{"formula": "Bi1 Ge4 Nb4 Sb3", "sg": "I4mm", "xc": "PET-OMat-S (machine-learned potential)", "remark": "without LO-TO splitting", "highest phonon wavenumber at q = 0 (without LO–TO splitting) [cm-1]": 243}
{"formula": "Co8 Ni1 Pt1", "sg": "P3m1", "xc": "PET-OMat-S (machine-learned potential)", "remark": "without LO-TO splitting", "highest phonon wavenumber at q = 0 (without LO–TO splitting) [cm-1]": 293}
{"formula": "Ag1 In3 P2 Te2", "sg": "P-4m2", "xc": "DFT-r2SCAN", "remark": "without LO-TO splitting", "highest phonon wavenumber at q = 0 (without LO–TO splitting) [cm-1]": 306}
{"formula": "As3 Be2 P1 Si1 Sn1", "sg": "P1", "xc": "PET-OMat-S (machine-learned potential)", "remark": "without LO-TO splitting", "highest phonon wavenumber at q = 0 (without LO–TO splitting) [cm-1]": 564}
{"formula": "Ag2 Mg1 Si1 Te4", "sg": "I-42m", "xc": "PET-OMAD-S (machine-learned potential)", "remark": "without LO-TO splitting", "highest phonon wavenumber at q = 0 (without LO–TO splitting) [cm-1]": 346}
{"formula": "Ba4 Hf3 O10", "sg": "I4/mmm", "xc": "DFT-PBEsol", "remark": "without LO-TO splitting", "highest phonon wavenumber at q = 0 (without LO–TO splitting) [cm-1]": 715}
{"formula": "C2 Nb1 Ta1", "sg": "P-6m2", "case": "at 10 GPa", "xc": "optB88-vdW", "remark": "without LO-TO splitting", "highest phonon wavenumber at q = 0 (without LO–TO splitting) [cm-1]": 756}
{"formula": "Co1 Cu1", "sg": "Amm2", "xc": "PET-OMat-S (machine-learned potential)", "remark": "without LO-TO splitting", "highest phonon wavenumber at q = 0 (without LO–TO splitting) [cm-1]": 267}
{"formula": "AuAlSe2", "sg": "I-42d", "xc": "DFT-PBEsol", "remark": "without LO-TO splitting", "highest phonon wavenumber at q = 0 (without LO–TO splitting) [cm-1]": 344}
{"formula": "NbTaSi3C5", "sg": "P3m1", "xc": "SevenNet-l3i5 (machine-learned potential)", "remark": "without LO-TO splitting", "highest phonon wavenumber at q = 0 (without LO–TO splitting) [cm-1]": 810}
{"formula": "KBiRu2O6", "sg": "P4/mmm", "xc": "DFT-PBEsol", "remark": "without LO-TO splitting", "highest phonon wavenumber at q = 0 (without LO–TO splitting) [cm-1]": 838}
{"formula": "Gd1 Ge2 Mn1 Ru1", "sg": "I-4m2", "xc": "MACE-MPA-0 (machine-learned potential)", "remark": "not the ground state; without LO-TO splitting", "highest phonon wavenumber at q = 0 (without LO–TO splitting) [cm-1]": 253}
{"formula": "Hf2 In1 N1", "sg": "R-3m", "xc": "PET-OMat-S (machine-learned potential)", "remark": "without LO-TO splitting", "highest phonon wavenumber at q = 0 (without LO–TO splitting) [cm-1]": 517}
{"formula": "Al1 Sb1", "sg": "Cmcm", "xc": "DFT-PBEsol", "remark": "without LO-TO splitting", "highest phonon wavenumber at q = 0 (without LO–TO splitting) [cm-1]": 254, "observed": "Al1 Sb1 (F-43m): highest zone-centre phonon = 319 cm⁻¹ (infrared reststrahlen reflectivity)"}
{"formula": "MoAu8", "sg": "I4/mmm", "xc": "MACE-MPA-0 (machine-learned potential)", "remark": "doubtful: it relaxed to a cell whose proportions differ from the given one's by over 8%; without LO-TO splitting", "highest phonon wavenumber at q = 0 (without LO–TO splitting) [cm-1]": 128}
{"formula": "HfVNi4Si4", "sg": "Cmmm", "xc": "MACE-MPA-0 (machine-learned potential)", "remark": "without LO-TO splitting", "highest phonon wavenumber at q = 0 (without LO–TO splitting) [cm-1]": 484}
{"formula": "B1 Ga2 In1 Sb4", "sg": "R3m", "xc": "DFT-PBEsol", "remark": "without LO-TO splitting", "highest phonon wavenumber at q = 0 (without LO–TO splitting) [cm-1]": 536}
{"formula": "C6H3Cl2NO2", "sg": "P21/m", "case": "at 6 GPa", "xc": "rVV10", "remark": "without LO-TO splitting", "highest phonon wavenumber at q = 0 (without LO–TO splitting) [cm-1]": 3205}
{"formula": "In2 La2 S5 Se1", "sg": "Cm", "xc": "PET-OMat-S+D3(BJ) (machine-learned potential)", "remark": "without LO-TO splitting", "highest phonon wavenumber at q = 0 (without LO–TO splitting) [cm-1]": 332}
{"formula": "Au6 Bi1 Sn1", "sg": "Pmm2", "xc": "DFT-PBEsol", "remark": "without LO-TO splitting", "highest phonon wavenumber at q = 0 (without LO–TO splitting) [cm-1]": 141}
{"formula": "Hf1 Lu1 N4 Zr2", "sg": "P2/m", "xc": "DFT-HSE06", "remark": "without LO-TO splitting", "highest phonon wavenumber at q = 0 (without LO–TO splitting) [cm-1]": 570}
{"formula": "Au2 F6 Mn1", "sg": "C2/m", "xc": "DFT-PBEsol", "remark": "without LO-TO splitting", "highest phonon wavenumber at q = 0 (without LO–TO splitting) [cm-1]": 671}
{"formula": "C7 Si5", "sg": "Pm", "xc": "PET-MAD-S 1.6 (machine-learned potential)", "remark": "without LO-TO splitting", "highest phonon wavenumber at q = 0 (without LO–TO splitting) [cm-1]": 1077}
{"formula": "Cr1 Ir6 Ti1", "sg": "P4/mmm", "xc": "SevenNet-l3i5 (machine-learned potential)", "remark": "without LO-TO splitting", "highest phonon wavenumber at q = 0 (without LO–TO splitting) [cm-1]": 252}
{"formula": "CuPt-ordered Ga2PAs", "sg": "R3m", "xc": "CHGNet 0.3.0 (machine-learned potential)", "remark": "without LO-TO splitting", "highest phonon wavenumber at q = 0 (without LO–TO splitting) [cm-1]": 236}
{"formula": "I6 K2 Te1", "sg": "R-3", "xc": "PET-MAD-S 1.6+D3(BJ) (machine-learned potential)", "remark": "without LO-TO splitting", "highest phonon wavenumber at q = 0 (without LO–TO splitting) [cm-1]": 162}
{"formula": "As4 Hf1 Ni8 Zr1", "sg": "Cmmm", "xc": "MACE-MPA-0 (machine-learned potential)", "remark": "without LO-TO splitting", "highest phonon wavenumber at q = 0 (without LO–TO splitting) [cm-1]": 279}
{"formula": "Cr1 V5 W2", "sg": "I4/mmm", "xc": "SevenNet-0 (machine-learned potential)", "remark": "without LO-TO splitting", "highest phonon wavenumber at q = 0 (without LO–TO splitting) [cm-1]": 240}
{"formula": "Rh5 Ta1", "sg": "Cmmm", "xc": "DFT-HSE06", "remark": "without LO-TO splitting", "highest phonon wavenumber at q = 0 (without LO–TO splitting) [cm-1]": 262}
{"formula": "Zn2HgS2Te", "sg": "Imm2", "xc": "MACE-MPA-0 (machine-learned potential)", "remark": "without LO-TO splitting", "highest phonon wavenumber at q = 0 (without LO–TO splitting) [cm-1]": 271}
{"formula": "Ir6Al5Si", "sg": "Cmmm", "xc": "SevenNet-l3i5 (machine-learned potential)", "remark": "without LO-TO splitting", "highest phonon wavenumber at q = 0 (without LO–TO splitting) [cm-1]": 395}
{"formula": "Al1 Ni4 Zn1 Zr2", "sg": "P-3m1", "xc": "SevenNet-0 (machine-learned potential)", "remark": "without LO-TO splitting", "highest phonon wavenumber at q = 0 (without LO–TO splitting) [cm-1]": 307}